DFT results

- Ca2CrMoO8 (I-4m2): GGA-PBE (remark: doubtful) volume per atom 14.8 A^3/atom
- alpha-germanium selenide (Pnma), two-dimensional (2D) nanosheet, 3 monolayers: DFT-LDA VBM depth below vacuum 4.47 eV; vs experiment: GeSe (orthorhombic layered, Pnma): ionisation energy = 5.48 eV (XPS)
- (010)-oriented orthorhombic indium monosulfide surface, slab thickness = 21.3 Å: GGA-PBEsol work function φ 4.38 eV
- BiNiP (Pca2<sub>1</sub>): PET-OMat-S (machine-learned potential) volume per atom 18.5 A^3/atom
- CHf<sub>2</sub>N (P4/mmm): WC bulk modulus B<sub>0</sub> 275 GPa
- MgP<sub>2</sub>S<sub>6</sub>Ti (C2), two-dimensional (2D) nanosheet, 1 layer thick: PBE+D3(BJ) (remark: not the ground state; doubtful) work function φ 4.37 eV
- hafnium oxide (HfO<sub>2</sub>) (Pca2<sub>1</sub>), (100) facet, slab thickness = 5.3 Å: GGA-PBE mean nearest-neighbor separation 1.992 angstrom, film thickness measured between the outermost atomic centers 4.535 angstrom, shortest interatomic distance 1.974 angstrom
- GeSi7 (R3), neutral Si-on-Ge antisite, 32-atom cell: GGA-PBEsol electronic density of states near the Fermi level (within about 0.4 eV) 0.135 states/eV per atom
- BiLi<sub>2</sub>Mg (P4/mmm), In-on-Bi substitution, 1 of 8 replaced: r²SCAN (remark: doubtful) electronic density of states near the Fermi level (within about 0.4 eV) 0.279 states/eV per atom
- H4MnO2BrCl (Cm): GGA-PBE (remark: doubtful) electron effective mass m* 2.47 m_e
- Ge3Si (R-3m), neutral Ge-on-Si antisite, 32-atom cell, Si-rich: GGA-PBE defect formation energy -0.06 eV
- SSeTi (P-3m1), Bi-on-Se substitution, 25% Bi-doped: DFT-LDA electronic density of states near the Fermi level (within about 0.4 eV) 0.354 states/eV per atom
- (10-10)-oriented MoN<sub>2</sub>Ti surface (P-3m1), slab thickness = 4.9 Å: AM05 work function φ 3.97 eV
- Br<sub>2</sub>MnS<sub>2</sub>Ti (Pmm2), two-dimensional (2D) nanosheet, 2 monolayers: rev-vdW-DF2 (remark: doubtful) net magnetic moment μ 0.61 μB per atom
- aluminum arsenide (AlAs), (10-10)-oriented slab, approximately 14 Å thick, with N on the outermost As sites: HSE06@PBE VBM depth below vacuum 5.14 eV
- low cristobalite (silica), (001) facet, slab thickness = 5.3 Å: r²SCAN+D4 EA 4.06 eV; vs experiment: SiO2 (phase not stated): electron affinity = 0.9 eV
- Al<sub>3</sub>Cu<sub>2</sub> (P-3m1): GGA-PBE electronic density of states near the Fermi level (within about 0.2 eV) 0.277 states/eV per atom
- NaCl-type tin selenide, Au-on-Sn substitution, 1 of 16 replaced: GGA-PBE (remark: doubtful) substitution energy 1.17 eV
- MoTe<sub>4</sub>W (P-6m2): HSEsol theoretical maximum gap around the Fermi energy 1.180 eV, theoretical energy gap between occupied and unoccupied states 1.180 eV
- Na<sub>6</sub>O<sub>5</sub>Pb (I4mm): GGA-PBE lattice constant a 7.812 angstrom, c-axis length 5.626 angstrom, density ρ 4.112 g/cc, mean nearest-neighbor separation 2.264 angstrom, shortest interatomic distance 2.132 angstrom; vs experiment: a = 7.707, c = 5.545 Å (diffraction)
- NbWSeS3 (Cm): DFT-LDA (remark: doubtful: it includes the strain energy of another functional's geometry) mixing energy relative to NbWS<sub>4</sub> and NbWSe<sub>4</sub> in the Pm structure -1.972 meV atom⁻¹
- GdGaO3 (C2/m): SevenNet-0 (machine-learned potential) (remark: without LO-TO splitting) maximum zone-center phonon frequency (no LO-TO splitting) 639 cm-1
- AgAlSSe (Cc): HSE03 theoretical E<sub>g</sub> 2.34 eV
- PdPtSi<sub>2</sub> (P2<sub>1</sub>/m): GGA-PBEsol volume per atom 14.7 A^3/atom